formula & symmetry & case & expt. & functional & theoretical minimum vertical band gap [eV] \\
\hline
La$_{2}$LuO$_{6}$Sc & P3m1, trigonal & - & - & HSEsol & 5.292 \\
HfO$_{9}$Pb$_{3}$Ti$_{2}$ & Cmmm, orthorhombic & under 4 GPa pressure & - & DFT-PBEsol & 2.061 \\
GaInN$_{3}$Sc & P3m1, trigonal & +2.25% [1$\bar{1}$00] uniaxial strain, lateral dimensions fixed & - & GW (G0W0 from PBE) & 1.178 \\
AlB$_{3}$N$_{4}$ & Imm2, orthorhombic & under 2 GPa pressure & - & rVV10 & 2.741 \\
alpha-HScO2 & Pnma & - & - & DFT (r2SCAN) & 5.261 \\
tin monoxide & Pmn2$_{1}$, orthorhombic & under biaxial strain of +1.2% in the (010) plane & unstrained SnO (P4/nmm): smallest direct gap 2.27 eV & rVV10 & 2.137 \\
CdS & P63/mmc & +2% uniaxial strain along [11-20] & unstrained CdS (greenockite, P63mc): band gap 2.4 eV & WC & 0.581 \\
LaH2F & P4/mmm & on the lattice of YH2F & - & revTPSS & 1.833 \\
F$_{4}$MoN$_{2}$Si & Amm2, orthorhombic & - & - & HSE06@PBE & 3.796 \\
WO3 & Pm-3m & - & WO3 (P21/c): smallest direct gap 3.5 eV (direct optical gap, photoelectrochemical) & GW (G0W0 from PBE) & 2.219 \\
ordered Ga$_{0.5}$Al$_{1.5}$Se$_{3}$ & R$\bar{3}$, rhombohedral & - & - & DFT (r2SCAN) & 0.692 \\
ordered Zr$_{0.25}$Ti$_{0.75}$O$_{2}$ & P$\bar{4}$m2, tetragonal & (110)-plane biaxial strain: -3.6%, cell clamped out of plane & - & GW (G0W0 from PBEsol) & 3.963 \\
HfO$_{5}$W & Pmn2$_{1}$, orthorhombic & - & - & DFT (r2SCAN) & 1.460 \\
AlS$_{6}$Sr$_{2}$Ta & C2/m, monoclinic & - & - & HSE06@PBE & 1.713 \\
Ta2O5 & I4/mmm & - & Ta2O5 (Amm2): band gap 4.0 eV (powder, diffuse reflectance) & DFT-PBEsol & 1.611 \\
MoO$_{6}$Te & P4mm, tetragonal & - & - & DFT (r2SCAN) & 2.124 \\